Computed values

crystal, space group, method, volume [Å³/atom], lab value
KTl2FeF6, C2/m, r2SCAN+U, 17, -
Mn3BiSb2, Cmcm, DFT (r2SCAN), 22, -
BePdF6, P4/n, r2SCAN+rVV10, 15, -
La4PdO7, C2/m, DFT (PBE), 16, volume = 15.51 Å³/atom (diffraction)
Na5Fe3O8, P-1, r2SCAN+U, 11, -
LiAlSn2P4, I-4, r2SCANh, 23, -
KHgVO4, Cmcm, DFT (r2SCAN), 17, -
hexagonal PtPb, -, DFT (r2SCAN), 22, volume = 21.49 Å³/atom (diffraction)